DFT results

DFT (r2SCAN) gives stannite-type silver zinc tin sulfide a volume of 22.9 Å³ per atom. DFT-PBEsol predicts that monoclinic PbZn₃Se₂Te₂ (space group Cm) (under biaxial strain of +2.4% in the (010) plane) has a volume of 28.5 Å³ per atom. DFT-PBEsol predicts that vacancy-ordered double perovskite cesium hexachlorostannate (space group Fm3̄m) (under 2 GPa) has a volume of 27.4 Å³ per atom. When Cs2SnCl6 (Fm-3m) at ambient pressure is measured, the volume is 30.78 Å³/atom (diffraction). rigid-ion Morse (force field) predicts that triclinic ZrSi₂GeO₈ (space group P1̄) (under 12 GPa) has a volume of 9.3 Å³ per atom.